Formula & Symmetry & System & Theory & Result & experimental value \\
\hline
Sr$_{2}$GeO$_{4}$ (strontium orthogermanate) & Ama2 & -3% biaxial strain in the (010) plane & LDA & calculated minimum direct band gap 3.092 eV & - \\
CdF$_{6}$Si & R$\bar{3}$ & - & DD-RSH-CAM & calculated minimum direct band gap 12.51 eV & - \\
chalcopyrite BeGeP$_{2}$ & - & - & HSE06 & calculated minimum direct band gap 1.909 eV & - \\
S$_{4}$Se$_{2}$Sn$_{3}$ & C2/m & -4.5% uniaxial strain along [010] & HSE06+D3(BJ) & calculated minimum direct band gap 1.818 eV; energy difference ΔE with respect to the unstrained lattice 20.07 meV atom⁻¹; tension-positive uniaxial stress -6.499 GPa & - \\
Hg$_{3}$PbS$_{3}$Te & Pmn2$_{1}$ & - & HSEsol & calculated minimum direct band gap 1.289 eV; reciprocal of the direction-averaged inverse hole effective mass 0.577 mₑ & - \\
In$_{3}$S$_{6}$Sc$_{2}$Y & C2/m & - & B1WC & calculated minimum direct band gap 1.855 eV & - \\
BiHf$_{2}$KO$_{6}$ & P4mm & - & HSE06 & calculated minimum direct band gap 4.578 eV & - \\
GeSiCSn & Cc & at 5 GPa & HISS & calculated minimum direct band gap 0.716 eV & - \\
Sc3AlN4 & Pmmn & - & AM05 & calculated minimum direct band gap 0.194 eV & - \\
ordered Mg$_{0.2}$Zn$_{0.8}$O & I4/m & - & N12 & calculated minimum direct band gap 2.842 eV & Mg0.2Zn0.8O (alloy, Fm-3m): smallest direct gap 4.73 eV (film, abstract says band gap) \\
CuLa$_{2}$S$_{5}$Sb & Ima2 & - & HISS & calculated minimum direct band gap 3.111 eV & band gap 2.06 eV \\
Na$_{2}$P$_{2}$Th & P$\bar{3}$m1 & +4.5% uniaxial strain along [0001], other dimensions held & LDA+SOC & calculated minimum direct band gap 1.443 eV & - \\
H$_{6}$IrLa & R$\bar{3}$m & -1.2% biaxial strain in the (11-20) plane & HISS & calculated minimum direct band gap 4.541 eV & - \\
AsLa$_{2}$NbO$_{8}$ & I$\bar{4}$m2 & -1% biaxial strain in the (100) plane & HSE06 & calculated minimum direct band gap 6.131 eV & - \\
CdH$_{6}$RuSr & R3m & - & OFR2 & calculated minimum direct band gap 2.539 eV & - \\
Ba$_{4}$ISbTe$_{2}$ & I4/mmm & - & r2SCAN+D3(BJ) & calculated minimum direct band gap 0.927 eV & - \\
CaGaAlS4 & P4/nbm & on the lattice of SrGaAlS4 & LDA & calculated minimum direct band gap 2.544 eV & - \\
ordered Hg$_{0.75}$Zn$_{0.25}$S$_{0.5}$Te$_{0.5}$ & Pmm2 & on the lattice of Cd3ZnS2Te2 & HSE06 & calculated minimum direct band gap 0.266 eV & - \\
Au$_{3}$KNa$_{2}$P$_{2}$ & R$\bar{3}$m & - & HSE06 & calculated minimum direct band gap 1.213 eV & - \\
ordered Mg$_{0.25}$Cd$_{0.75}$S$_{0.5}$Te$_{0.5}$ & Pm & on the lattice of MgZn3S2Te2 & HISS+SOC & calculated minimum direct band gap 2.172 eV & - \\
AuClCs$_{2}$ & Cmcm & +2.4% biaxial strain in the (001) plane & WC & calculated minimum direct band gap 0.637 eV & - \\
ordered In$_{0.25}$Al$_{0.75}$P$_{0.75}$Sb$_{0.25}$ & Pmm2 & - & evGW0@r2SCAN & calculated minimum direct band gap 1.765 eV & - \\
ordered W$_{0.75}$Mo$_{0.25}$Se$_{0.5}$Te$_{1.5}$ & P3m1 & +1.2% uniaxial strain along [1-100] & HSE06 & calculated minimum direct band gap 0.531 eV & - \\
ordered MgBiS$_{2}$Br$_{0.5}$Cl$_{0.5}$ & Cm & - & B3LYP+SOC & calculated minimum direct band gap 2.904 eV & - \\
InTe$_{2}$Y & R3m & on the lattice of InBiTe2 & HSE06 & calculated minimum direct band gap 1.774 eV & - \\
Ga3Al3P2Sb4 & P3m1 & -0.75% uniaxial strain along [11-20] & HSE06 & calculated minimum direct band gap 0.203 eV & - \\
FrLuS2 & P63/mmc & - & revPBE0 & calculated minimum direct band gap 4.058 eV & - \\
Ga$_{2}$SSe$_{2}$ & Cm & -3% biaxial strain in the (100) plane & LDA & calculated minimum direct band gap 1.097 eV & - \\
PtS$_{3}$TeZr & P3m1 & +0.5% biaxial strain in the (0001) plane & HSEsol+SOC & calculated minimum direct band gap 1.017 eV & - \\
BaLa2ZnSe5 & I4/mcm & - & HISS & calculated minimum direct band gap 1.967 eV & - \\
Li2InAlSeS3 & P1 & +1.6% biaxial strain in the (001) plane & HSE06 & calculated minimum direct band gap 3.739 eV; energy difference ΔE with respect to the unstrained lattice 1.442 meV atom⁻¹; mean in-plane stress σ$_{∥}$ (positive = tensile) 0.642 GPa & - \\
Ba$_{3}$Hf$_{2}$O$_{7}$ & I4/mmm & +1.5% biaxial strain in the (100) plane & optB86b-vdW & calculated minimum direct band gap 3.777 eV & - \\